Calculated properties

Crystal  Space group  Case  Functional  Remark  V/N [A^3/atom]  observed
orthorhombic ordered Cd$_{0.5}$Mg$_{0.5}$S  Cmc2$_1$, No. 36  -  DFT-HSE06  -  22.4  -
hexagonal ordered Ta$_{0.5}$Nb$_{0.5}$Pd$_3$  P-6m2, No. 187  +1% biaxial strain parallel to (11-20)  PET-MAD-S 1.6 (machine-learned potential)  -  15.5  -
monoclinic C$_6$H$_{16}$I$_2$N$_2$Pd  C2/c, No. 15  at 1 GPa  r2SCAN+rVV10  -  10.0  C6H16I2N2Pd (C2/c) at ambient pressure: volume 10.84 Å³/atom (100 K, diffraction)
Sr2ZrPd3Sb4  P-4m2  -  MACE-MPA-0 (machine-learned potential)  -  24.8  -
WNi4Al3  I4/mmm  -1% uniaxial strain along [001]  r2SCAN+rVV10  -  12.2  -
tetragonal Mg$_3$Cd$_2$ZnTe$_6$  P-4m2, No. 115  uniaxially strained by +0.5% along [001]  PET-OMAD-S (machine-learned potential)  -  32.7  -
orthorhombic MgZn$_5$O$_6$  C222, No. 21  +0.8% biaxial strain parallel to (010)  DFT-PBEsol  -  11.9  -
orthorhombic Fe$_7$Ni$_5$  Pmm2, No. 25  -  SevenNet-l3i5 (machine-learned potential)  -  11.3  -
CdAt2  I-42d  -  DFT-r2SCAN  -  46.4  -
hexagonal Sc$_2$CuGe$_3$  P-6m2, No. 187  -  r2SCAN+D3(BJ)-ATM  -  17.0  -
Ir5Pt  P4/mmm  -  DFT-r2SCAN  -  14.5  -
orthorhombic MgCdSn$_2$O$_4$  Cmmm, No. 65  -  PET-OMat-S (machine-learned potential)  -  14.5  -
cubic Ti$_3$Sn  Pm-3m, No. 221  -1.6% biaxial strain parallel to (001)  vdW-DF2  -  18.8  -
monoclinic Pt$_2$Cu$_3$Au$_3$  P2/m, No. 10  -  DFT-r2SCAN  -  15.0  -
cubic Nb$_6$MnMg  Pm-3, No. 200  uniaxially strained by -1.6% along [111]  DFT-r2SCAN  -  17.1  -
tetragonal CuGaSe$_2$  P4$_2$/m, No. 84  -  rSCAN  -  27.6  CuGaSe2 (I-42d): volume 21.76 Å³/atom (293 K, diffraction)
monoclinic C$_4$H$_4$N$_8$O$_2$  P2$_1$/c, No. 14  uniaxially strained by +2.4% along [001]  HSE06+D3  -  10.2  unstrained C4H4N8O2 (P21/c): volume 10.03 Å³/atom (153 K, diffraction)
CoZn  Pmmn  -  DFT-r2SCAN  doubtful  12.1  -
AsTe  Fm-3m  -  DFT-r2SCAN  -  25.7  -
monoclinic Sr$_4$Mg$_4$SnPb$_3$  Pm, No. 6  -  DFT-r2SCAN  -  30.3  -
orthorhombic Ir$_2$Co$_3$PtAl$_2$  Pmmm, No. 47  +0.5% biaxial strain parallel to (001)  DFT-PBEsol  -  12.7  -
monoclinic Ge$_6$Se$_5$Te  C2/m, No. 12  -  DFT-r2SCAN  -  23.5  -
hexagonal ScBr$_2$I  P6$_3$/mmc, No. 194  -  PET-OMat-S (machine-learned potential)  -  33.7  -
β-Zn2V2O7  C2/m  -4.5% biaxial strain in the (001) plane  DFT-HSE06  -  11.9  unstrained Zn2V2O7 (C2/m): volume 12.71 Å³/atom (diffraction)
CdCo3V4O12  Im-3  -  DFT-PBEsol  doubtful  9.4  -
monoclinic C$_2$H$_{12}$F$_6$N$_2$Si  C2/c, No. 15  at 3 GPa  r2SCAN+rVV10  -  7.4  -
rhombohedral Zr$_3$O  R-3c, No. 167  -  r2SCAN+SOC  -  18.0  volume 17.83 Å³/atom (diffraction)
cubic Pd  Fm-3m, No. 225  +1.5% biaxial strain parallel to (111)  DFT-r2SCAN  -  15.2  unstrained Pd (Fm-3m): volume 14.71 Å³/atom (diffraction)
orthorhombic RuIrCu$_2$Al$_2$  Fmm2, No. 42  -  DFT-HSE06  -  13.5  -
cubic ordered W$_{0.25}$Mo$_{0.75}$  Fm-3m, No. 225  at 5 GPa  optB88-vdW  -  15.7  -
RhFeBi2O8  Cmmm  -  DFT-PBEsol  doubtful  12.1  -
hexagonal Hf$_4$ZnGaN$_2$  P-6m2, No. 187  -  DFT-r2SCAN  -  15.3  -